fluorite ZrO2, at 2 GPa | DFT (PBEsol) (remark: without LO-TO splitting) | highest-frequency Γ mode without LO–TO splitting: 573 cm-1; vs measured: ZrO2 (monoclinic, P21/c) at ambient pressure: highest zone-centre phonon = 753 cm⁻¹ (powder, Raman spectroscopy)
Zn3S2Se [P31m] | DFT (PBEsol) | average electron effective mass: 0.15 mₑ